β-magnesium silicide by B3LYP → calculated minimum direct energy gap 2.982 eV [observed: smallest direct gap 2.17 eV]
Co₉NiIr₂ in P6̄2m, #189 by PBEsol+DMFT → largest paramagnetic-state d-shell local moment at long times 0.860 μ_B, maximum equal-time d-shell moment 1.658 μ_B, mass enhancement m*/m 2.151
LaCr2SiGeC in P4mm by MACE-MPA-0 (machine-learned potential) (remark: doubtful: the cell and its end members may not have kept one structure) → alloy formation enthalpy from the P4/mmm parent compounds LaCr₂Si₂C and LaCr₂Ge₂C 3.125 meV atom⁻¹
AgCu₂Pt in P6̄m2, #187 by DFT (LDA) → near-Fermi-level density of states (DOS, window half-width ≈ 0.2 eV) 0.340 states/eV per atom, Fermi velocity averaged over the Fermi surface 8.788 10⁵ m/s
Zr2MoPt in Fm-3m by DFT (LDA) → average volume per atom 17.3 Å³/atom
SrPb₂S₃ in P3̄m1, #164 by SCAN+rVV10 → calculated energy gap 1.39 eV
Nb₂V₃Al in R3̄m, #166, biaxial ε_∥ = +2.4%, (112̄0) plane by r2SCAN+SOC → near-Fermi-level density of states (DOS, window half-width ≈ 0.2 eV) 0.994 states/eV per atom, E(ε) − E(0) 13.04 meV atom⁻¹, mean biaxial stress (tension positive) 5.550 GPa
BaTaNbO₆ in Cm, #8, +0.75% uniaxial deformation along [001] by DFT-r2SCAN → E(ε) − E(0) 0.339 meV atom⁻¹, uniaxial stress σ (positive in tension) 0.909 GPa
SnCd4Se5 in I-4 by B3LYP → calculated minimum direct energy gap 2.499 eV
LaRhPoO₆ in P312, #149 by DFT-HSE06 → calculated energy gap 2.13 eV
Mn2InGa in P4/mmm, on the lattice of Ti2InGa by HISS → lowest ω_opt(Γ) (< 0 if imaginary) 84.42 1/cm
Pb2Sn2TeSSe2 in Pm by DFT-PBEsol → transverse sound velocity v_t of the polycrystalline aggregate 1.717 km/s, θ_D from the mean sound velocity 187.0 K
LiAuH₂ in R3̄m, #166, +3% strain along the [0001] axis, no transverse cell relaxation by DFT-HSE06 → calculated minimum direct energy gap 1.156 eV
La₅Ag in P4/mmm, #123, biaxial ε_∥ = +3%, (110) plane by r2SCAN+rVV10 → average volume per atom 33.4 Å³/atom
BaBi2O6 in P-31m by WC → calculated minimum direct energy gap 1.609 eV [observed: optical gap 1.93 eV (diffuse reflectance)]
BaLaAg₂Sb₂ in P3̄m1, #164, in the unit cell of BaLaPd₂Sb₂ by DFT-r2SCAN → electrical resistivity at 300 K 112.1 μΩ·cm
MnPtNi₄ in Cmmm, #65, -0.75% uniaxial deformation along [100] by SevenNet-l3i5 (machine-learned potential) → average volume per atom 12.0 Å³/atom
PdAuAgIn in I4̄m2, #119, biaxial ε_∥ = -1.2%, (100) plane by SevenNet-0 (machine-learned potential) → E(ε) − E(0) 1.280 meV atom⁻¹, mean biaxial stress (tension positive) -0.966 GPa
Cs₂KMoBrF₅ in I4mm, #107, biaxial ε_∥ = -1.5%, (001) plane by DFT-HSE06 → a-axis length 6.603 Å, c 11.22 Å, density 3.907 g/cm3, average nearest-neighbor distance 2.369 Å, d_min(Cs–first shell) 3.006 Å, largest Cs–ligand distance in the first coordination shell 3.006 Å
SrLuAgSe₃ in Cmcm, #63 by PET-OMAD-S (machine-learned potential) → lowest ω_opt(Γ) (< 0 if imaginary) 34.62 1/cm
AgBTe2 in I-42d by optB88-vdW (remark: doubtful: it includes the strain energy of another functional's geometry) → formation energy from the elements 0.20 eV/atom
BaPdInZn₂ in I4mm, #107 by DFT-PBEsol → average volume per atom 22.8 Å³/atom
boron nitride (BN) in P6̄m2, #187 by r2SCAN+rVV10 → average volume per atom 8.8 Å³/atom [observed: BN (F-43m): volume 5.91 Å³/atom (diffraction)]
La₄InAgS₈ in F4̄3m, #216 by DFT-HSE06 → formation energy from the elements -1.78 eV/atom
NbSbP₂O₁₀ in P4mm, #99 by SevenNet-0 (machine-learned potential) → average volume per atom 12.2 Å³/atom
LaAlSn in P6̄m2, #187 by DFT-HSE06 (remark: without LO-TO splitting) → top zone-centre optical mode 318 1/cm
LaTi2Pd2 in Fmmm by DFT-PBEsol (remark: doubtful: it relaxed to a cell whose proportions differ from the given one's by over 8%) → average volume per atom 20.2 Å³/atom
Sc₆Si₂TeSe₃ in C2, #5 by WC → near-Fermi-level density of states (DOS, window half-width ≈ 0.4 eV) 0.392 states/eV per atom
BaAu₃ in R3̄m, #166 by HSEsol → calculated energy gap 0.00 eV
In₂SbGaAlAs₅ in Cm, #8, +1.5% uniaxial deformation along [001] by DFT-PBEsol → E(ε) − E(0) 0.931 meV atom⁻¹, uniaxial stress σ (positive in tension) 0.767 GPa
zirconium titanate (ZrTiO₄) in I4̄m2, #119 by DFT-HSE06 → calculated energy gap 3.74 eV [observed: ZrTiO4 (alloy, Pbcn): band gap 3.65 eV (diffuse reflectance at room temperature)]
MgSc3Ag2 in P4/mmm by DFT-r2SCAN → a-axis length 3.437 Å, c 10.70 Å, density 4.927 g/cm3, average nearest-neighbor distance 2.969 Å